| formula | symmetry | system | expt. | method | result |
|---|---|---|---|---|---|
| monoclinic Y-Zn-In compound YZnIn | C2/m, #12 | - | - | r2SCAN | density of states within about 0.2 eV of the Fermi level 0.637 states/eV per atom |
| Ba2NiAl | R3m | - | - | SOGGA | volume 34.4 Å³/atom |
| orthorhombic lead bismuth tantalum oxide Pb<sub>2</sub>BiTaO<sub>6</sub> | Pmm2, #25 | - | - | r2SCAN | density 8.843 g/cm³; mean distance to the nearest neighbour 2.087 Å; lattice constant a 3.921 Å; lattice constant b 7.962 Å; lattice constant c 5.415 Å; mean distance from the Bi site to its 6 nearest neighbours 2.430 Å |
| tetragonal Pt-Pd compound Pt<sub>2</sub>Pd<sub>3</sub> | I4/mmm, #139 | - | - | PBEsol+SOC | density of states within about 0.2 eV of the Fermi level 1.769 states/eV per atom |
| tetragonal Mn-Pd-Pt-Ni compound MnPd<sub>2</sub>PtNi<sub>4</sub> | P4/mmm, #123 | - | - | LDA | density of states within about 0.2 eV of the Fermi level 1.704 states/eV per atom; spin polarisation near the Fermi level -19.11 %; largest spin moment on one atom 3.170 μB |
| AlB2-type vanadium diboride | P6/mmm, #191 | -1.6% biaxial strain in the (0001) plane | unstrained VB2 (P6/mmm): volume = 7.82 Å³/atom (diffraction) | LDA | volume 7.3 Å³/atom |
| tetragonal Fe-Al compound Fe<sub>2</sub>Al<sub>3</sub> | I4/mmm, #139 | - | - | r2SCAN | elastic constant C44 149.4 GPa; largest spin moment on one atom 0.057 μB; Poisson's ratio (Hill average) 0.019; longitudinal speed of sound in a polycrystal 6.410 km/s; transverse speed of sound in a polycrystal 4.489 km/s; elastic Debye temperature 632.2 K |
| C18H8N4O2 | C2/m | at 1 GPa | - | r2SCAN+D3(BJ) | calculated band gap 1.61 eV |